Q: What does r2SCAN+rVV10 give for Bi4Se7Si in P-3m1 (under biaxial strain of -3% in the (0001) plane)?
A: The cell length a is 3.969 Å, the unit-cell parameter c is 23.45 Å, the D_calc is 7.356 g cm⁻³, the mean NN distance is 2.818 Å, the d_min(Si–first shell) is 2.736 Å and the maximum first-shell bond length around silicon is 2.736 Å.

Task: estimate the r2SCAN meta-GGA result for Ag2BaCuIn in I4mm (+1.5% [001] uniaxial strain).
Answer: volume per atom 24 Å³ per atom

Task: estimate the r2SCAN meta-GGA result for GeN2Ti4 in Cmcm.
Answer: volume per atom 12 Å³ per atom

Task: estimate the DFT (PBEsol) result for Ca3CdZn3 in Imm2.
Answer: formation energy -0.2 eV/atom

Q: What does DFT (PBEsol) give for CrCs2F2I4 in I4/mmm?
A: The formation energy is -1.6 eV/atom.

Task: estimate the DFT (PBEsol) result for Ni3AgCu2Sn2 in R3m.
Answer: calculated E_g 0.0 eV

In the lab, unstrained GaTi3 (P63/mmc) shows a volume of 16.54 Å³/atom (diffraction).
Q: What does PET-OMat-S (machine-learned potential) give for GaTi3 in I4/mmm (under biaxial strain of +2% in the (001) plane)?
A: The volume per atom is 17 Å³ per atom.

Q: What does HSE06 hybrid DFT give for MgMnSe2 in P4/mmm (remark: not the ground state)?
A: The volume per atom is 21 Å³ per atom.

Q: What does DFT-LDA give for CuSc2Ti in P4/mmm (-1% [001] uniaxial strain)?
A: The electronic density of states near the Fermi level (within about 0.2 eV) is 1.184 states/eV per atom and the average band velocity magnitude at E_F is 2.391 10⁵ m/s.

Q: What does HSE06+D3 give for WCl6 in R-3 (+6.75% shear strain between [1-100] and [11-20])?
A: The calculated E_g is 2.7 eV.

Task: estimate the PBEsol+D3(BJ) result for Sr2SnO4 in Cmce.
Answer: volume per atom 15 Å³ per atom

Q: What does HSE12 give for BaK2MnO8V2 in P-3m1 (under biaxial strain of -2% in the (11-20) plane)?
A: The calculated E_g is 4.3 eV.

Task: estimate the mBJ result for As3Ga5NP in Imm2.
Answer: calculated E_g 1.0 eV

Q: What does GAM give for Fe6GeSn in P4/mmm?
A: The volume per atom is 13 Å³ per atom.

Q: What does optB86b-vdW give for CoNi5 in P4/mmm (remark: doubtful: it includes the strain energy of another functional's geometry)?
A: The formation energy is 0.0 eV/atom.

Q: What does DFT (PBEsol) give for AuNiSn8 in C222 ((001) biaxial strain, ε_∥ = -3%, ε_⊥ = 0)?
A: The electronic density of states near the Fermi level (within about 0.2 eV) is 0.368 states/eV per atom and the average in-plane stress (tensile positive) is -5.955 GPa.